Calculated properties

Calculations on LiIO$_3$ (space group P6$_3$) with G0W0 from r2SCAN (with r2SCAN's spin-orbit coupling added) yield a calculated lowest direct energy gap at the G0W0 level including spin–orbit interaction of 6.28 eV and a calculated offset of the smallest direct gap above the band gap in G0W0 with SOC of 0.05 eV.

With r2SCAN+rVV10, we obtain for Cs$_4$BeP$_2$ (space group R$\bar{3}$m) an average volume per atom of 39.6 A^3/atom.

With r2SCAN meta-GGA, we obtain for BaInGe (space group P3m1) an average volume per atom of 31.8 A^3/atom.

With r2SCAN meta-GGA, we obtain for PbGeO$_3$ (space group R$\bar{3}$) a CBM effective mass of 0.91 mₑ.

Calculations on Li$_2$SO$_4$·H$_2$O (space group P2$_1$) with r2SCAN meta-GGA yield an average volume per atom of 10.2 A^3/atom. Experiment gives it a volume of 10.33 Å³/atom (diffraction).

With r2SCAN meta-GGA, we obtain for Na2PtSe2 (space group Cmc21) an average volume per atom of 22.5 A^3/atom.

Calculations on LiNiF$_6$ (space group R$\bar{3}$) with r2SCAN+U yield a magnetic moment per atom of 0.12 μB per atom.

Calculations on ReTeS (space group F$\bar{4}$3m) with r2SCAN+rVV10 yield a magnetic moment per atom of 0.00 μB per atom.